r2SCAN run on LaN (space group P6₃mc), lattice parameters set to AcN values (remark: without LO-TO splitting) finished: highest zone-center phonon frequency = 392 cm-1
SevenNet-0 (machine-learned potential) run on Ba3Al2SnO8 (space group Cm) finished: bulk modulus = 66 GPa
r2SCAN run on zinc-blende AlAs finished: volume = 22.9 Å³/atom; vs experiment: volume = 22.67 Å³/atom (diffraction)
PBEsol run on Cs₃Bi₇Se₁₂ (space group Cm), under uniaxial strain of +1% in the [100] direction finished: lattice constant a = 27.48 Å, lattice constant b = 4.185 Å, lattice constant c = 13.10 Å, density = 6.493 g/cm³, mean distance to the nearest neighbour = 2.947 Å, shortest distance from Se to its first shell of neighbours = 2.787 Å; vs experiment: Cs3Bi7Se12 (Cm): a = 27.733, b = 4.177, c = 13.286 Å (293 K, X-ray diffraction, on the paper's own axes)
PBEsol run on Pd₃PtSe₄S₄ (space group P1̄), -1.5% equibiaxial strain in (001) finished: lattice constant a = 5.475 Å, lattice constant b = 5.599 Å, lattice constant c = 8.054 Å, density = 6.449 g/cm³, mean distance to the nearest neighbour = 2.286 Å, shortest distance from S to its first shell of neighbours = 2.113 Å
PBEsol run on LiNbSe₃ (space group R3̄c), at 1 GPa finished: density of states within about 0.2 eV of the Fermi level = 0.159 states/eV per atom
MACE-MPA-0 (machine-learned potential) run on ordered Sr₀.₅Ba₀.₅NbO₃ (space group Fm3̄m) finished: formation energy = -2.91 eV/atom
LDA run on ordered InTe₀.₅Se₀.₅ (space group R3m), -4.5% equibiaxial strain in (0001) finished: hole mass (harmonic mean over directions) = 0.220 m_e
r2SCAN run on Si₈C₇Ge (space group P3m1), at 1 GPa finished: density of states within about 0.4 eV of the Fermi level = 0.095 states/eV per atom
PBE run on ordered Ge₁.₅Si₁.₅N₄ (space group P6̄), +0.5% equibiaxial strain in (0001) (remark: doubtful) finished: hole mass (harmonic mean over directions) = 3.545 m_e
rev-vdW-DF2 run on HfSnS₄ (space group P3m1), shear strain of +0.75% between the [11̄00] and [112̄0] directions (remark: doubtful) finished: hole mass (harmonic mean over directions) = 0.867 m_e
PBE run on Sb₁₀Te₃ (space group R3̄m), (0001)-plane biaxial strain: +3%, cell clamped out of plane finished: density of states within about 0.4 eV of the Fermi level = 0.185 states/eV per atom
PBEsol run on TaNbMo2 (space group P2/m) finished: volume = 16.3 Å³/atom
PBEsol run on VCr₃Si₄ (space group R3), +2.4% equibiaxial strain in (0001) finished: strain normal to the (0001) plane = -1.668 %
PBE run on TiAgCu₂ (space group Fm3̄m) finished: elastic constant C44 = 79.02 GPa, Drude plasma energy (mean over directions) = 4.090 eV, resistivity times mean free path, ρλ (mean over directions) = 10.75 10⁻¹⁶ Ω m², Poisson's ratio (Hill average) = 0.364
revTPSS run on CSi₇ (space group Pm) (remark: doubtful: it includes the strain energy of another functional's geometry) finished: formation energy = 0.14 eV/atom
GFN1-xTB (tight binding) run on GaP (space group R3̄m), at 4 GPa finished: volume = 22.2 Å³/atom; vs experiment: GaP (F-43m) at ambient pressure: volume = 20.24 Å³/atom (diffraction)
LDA run on CoCuAl2 (space group P4/mmm) finished: density of states within about 0.2 eV of the Fermi level = 0.519 states/eV per atom, mean Fermi velocity = 4.456 10⁵ m/s, spin polarisation near the Fermi level = 2.40 %, largest spin moment on one atom = 0.196 μB
r²SCAN+D3(BJ) run on HfSSe (space group P2/m) finished: volume = 23.9 Å³/atom
LDA (VWN) run on ordered PbS₀.₅Se₀.₂₅Te₀.₂₅ (space group Pm) (remark: doubtful: the gap is so narrow that the bands may be inverted) finished: hole mass (harmonic mean over directions) = 0.203 m_e
r2SCAN run on TiTaSi (space group Ima2) finished: volume = 15.7 Å³/atom
PBE run on SrAg₂ZrS₄ (space group Cmm2) (remark: doubtful) finished: static dielectric constant = 14.8
GFN1-xTB (tight binding) run on ordered Si₀.₅Ge₀.₅ (space group Cm), +0.8% equibiaxial strain in (001) finished: volume = 23.4 Å³/atom
r2SCAN run on MoSn2 (space group P6222) finished: formation energy = 0.22 eV/atom